{"compound": "hexagonal BaIn5 intermetallic", "space_group": "P6/mmm", "method": "HSE", "lowest optical-branch frequency at the BZ center (negative for an imaginary mode) [1/cm]": 40.64}
{"compound": "As4Se3", "space_group": "R-3m", "system": "at 4.5 GPa", "method": "r2SCAN+D3(BJ)", "lowest optical-branch frequency at the BZ center (negative for an imaginary mode) [1/cm]": 41.69}
{"compound": "monoclinic CuNbO3 (copper niobium oxide)", "space_group": "C2/m", "system": "(001) biaxial strain, ε = +1.6%", "method": "r²SCAN", "unit-cell parameter a [Å]": 9.696, "b [Å]": 8.686, "c lattice constant [Å]": 6.715, "calculated density [g cm⁻³]": 4.803, "⟨dNN⟩ [Å]": 1.838, "shortest O–X distance (X in the first shell) [Å]": 1.783, "measured": "CuNbO3 (C2/m): a = 9.499, b = 8.439, c = 6.768 Å (powder X-ray diffraction, on the paper's own axes)"}
{"compound": "triclinic As1 B2 K6 Sb3", "space_group": "P1", "method": "r²SCAN", "harmonic mean of the directional hole effective masses [m_0]": 0.793, "max. Γ phonon freq. (computed cell) [1/cm]": 931.9}
{"compound": "orthorhombic CdHg3ZnSe5 (cadmium mercury zinc selenide)", "space_group": "Imm2", "system": "pressure: 2 GPa", "method": "r²SCAN", "volume [Å^3/atom]": 27.0}
{"compound": "rhombohedral As2 Si1 Zn1", "space_group": "R3m", "system": "(11-20) biaxial strain, ε = +2%", "method": "optB88-vdW", "DOS within ~0.2 eV of EF [states/eV per atom]": 0.169, "mean carrier speed at the Fermi energy [10⁵ m/s]": 4.090, "strain energy Es [meV/atom]": 5.657, "⟨σ∥⟩ (tension positive) [GPa]": 1.939}
{"compound": "monoclinic LaGdY2Bi2 intermetallic", "space_group": "C2/m", "method": "r²SCAN", "net magnetization [μB/atom]": 1.54}
{"compound": "B8 BaO", "method": "DFT-LDA", "volume [Å^3/atom]": 19.6}
{"compound": "rhombohedral KF2 (potassium fluoride)", "space_group": "R-3m", "method": "DFT-LDA", "volume [Å^3/atom]": 18.7}
{"compound": "hexagonal VCrIr3Co3 intermetallic", "space_group": "P-6m2", "method": "mBEEF", "remark": "doubtful", "DOS within ~0.2 eV of EF [states/eV per atom]": 0.692, "spin polarisation near the Fermi level [%]": -43.04, "largest local spin magnetic moment μ_spin [μ_B]": 2.701}
{"compound": "rutile GeO2", "space_group": "P42/mnm", "system": "uniaxial strain ∥ [110]: +2%", "method": "r²SCAN", "lowest optical-branch frequency at the BZ center (negative for an imaginary mode) [1/cm]": 170.6, "⟨ε∞⟩": 4.038, "polarization-averaged long-wavelength refractive index": 2.009, "measured": "unstrained GeO2 (P42/mnm): electronic permittivity 4.4 (along c); unstrained GeO2 (tetragonal, rutile, P42/mnm): refractive index 2.05"}
{"compound": "hexagonal Cd1 Pb1 S1 Se1", "space_group": "P63mc", "method": "BEEF-vdW", "volume [Å^3/atom]": 33.9}
{"compound": "tetragonal Rb2NaNbSe4 (rubidium sodium niobium selenide)", "space_group": "I-42m", "method": "SevenNet-0 (machine-learned potential)", "elastic stiffness constant C44 [GPa]": 1.46, "Poisson's ratio from the Hill-averaged bulk and shear moduli": 0.368}
{"compound": "triclinic Ag1 Al2 C2 Cl8 Cu1 O2", "space_group": "P1", "system": "uniaxial strain ∥ [010]: +0.75%", "method": "r2SCAN+D3(BJ)", "remark": "without LO-TO splitting", "maximum zone-center phonon frequency (no LO-TO splitting) [1/cm]": 2201}
{"compound": "BeZnGe2As4", "space_group": "I-4", "system": "-0.5% uniaxial strain along [110]", "method": "r²SCAN", "theoretical minimum direct band gap [eV]": 1.157}
{"compound": "rhombohedral LiScSn2O6 (lithium scandium tin oxide)", "space_group": "R3", "method": "GGA-PBEsol", "volume [Å^3/atom]": 11.5}
{"compound": "B3 MgTe", "method": "DSH", "theoretical band gap Eg [eV]": 3.73, "measured": "band gap 3.6 eV"}
{"compound": "FeRh2Sn", "space_group": "I4/mmm", "method": "DFT-LDA", "remark": "not the ground state", "theoretical band gap Eg [eV]": 0.00}
{"compound": "tetragonal LaIrAs (lanthanum iridium arsenide)", "space_group": "I41md", "method": "vdW-DF-C09", "DOS within ~0.2 eV of EF [states/eV per atom]": 0.585}
{"compound": "trigonal BaLaPd2P2 (barium lanthanum palladium phosphide)", "space_group": "P-3m1", "method": "HSE", "volume [Å^3/atom]": 22.6}
{"compound": "rhombohedral Cu3 Hf1 S3 Se1", "space_group": "R3m", "method": "GGA-PBEsol", "volume [Å^3/atom]": 20.7}
{"compound": "monoclinic LuYTa2O8 (lutetium yttrium tantalum oxide)", "space_group": "P2", "system": "using the LaYTa2O8 cell parameters", "method": "r²SCAN", "remark": "without LO-TO splitting", "maximum zone-center phonon frequency (no LO-TO splitting) [1/cm]": 781}
{"compound": "cubic antiperovskite Sr3NSb", "system": "(001) biaxial strain, ε = -1%", "method": "AM05", "remark": "doubtful: the gap is so narrow that the bands may be crossed or inverted", "theoretical band gap Eg [eV]": 0.08, "measured": "unstrained Sr3NSb (Pm-3m): band gap 1.15 eV (powder, diffuse reflectance)"}
{"compound": "orthorhombic Sc3GaN4 (scandium gallium nitride)", "space_group": "Pmmm", "system": "(010) biaxial strain, ε = +0.8%", "method": "HSE", "theoretical minimum direct band gap [eV]": 1.584}